Formula  Space group  Case  observed  Functional  Result
ScZn5  F-43m  on the lattice of ScCu5  -  r2SCAN meta-GGA  density of states within about 0.2 eV of the Fermi energy 0.351 states/eV per atom
Heusler FeCo₂Si  -  -1.2% uniaxial strain parallel to [001]  unstrained FeCo2Si (L2_1 full Heusler, Fm-3m): ordered moment 2.6 μB (for Fe, 300 K, XMCD at L2)  DFT-LDA  density of states within about 0.2 eV of the Fermi energy 1.423 states/eV per atom; ⟨v_F⟩ 1.889 10⁵ m/s; spin polarization ratio near the Fermi energy -70.18 %; maximum site-projected spin moment 2.460 μB; strain energy E_s -0.081 meV/atom; tension-positive uniaxial stress -0.304 GPa
VOCl  C2/m  -  VOCl (orthorhombic, Pmmn): ordered moment 1.48 μB (for V, 4 K)  DFT (PBEsol)  density of states within about 0.2 eV of the Fermi energy 0.422 states/eV per atom; spin polarization ratio near the Fermi energy 100 %; maximum site-projected spin moment 2.216 μB
trigonal Co₂NiSi₂  #156  in the NiCo₂Ge₂ lattice  -  DFT-LDA  density of states within about 0.2 eV of the Fermi energy 0.810 states/eV per atom
tetragonal PdIrSc₂  #123  -  -  optB88-vdW  density of states within about 0.2 eV of the Fermi energy 0.546 states/eV per atom; ⟨v_F⟩ 5.005 10⁵ m/s
tetragonal AlNiCo₂  #123  -  -  DFT-LDA  density of states within about 0.2 eV of the Fermi energy 1.319 states/eV per atom; ⟨v_F⟩ 1.904 10⁵ m/s; spin polarization ratio near the Fermi energy -53.86 %; maximum site-projected spin moment 1.128 μB
trigonal Ni₂IrRu₃  #156  -  -  DFT (PBEsol)  density of states within about 0.2 eV of the Fermi energy 1.285 states/eV per atom; modulus of rigidity (Hill average) 137.4 GPa; Hill Young's modulus E_H 358.2 GPa; c11 522.5 GPa; c12 211.2 GPa; c13 189.4 GPa
PtGe  P4/nmm  -  -  r2SCAN+rVV10  density of states within about 0.2 eV of the Fermi energy 0.140 states/eV per atom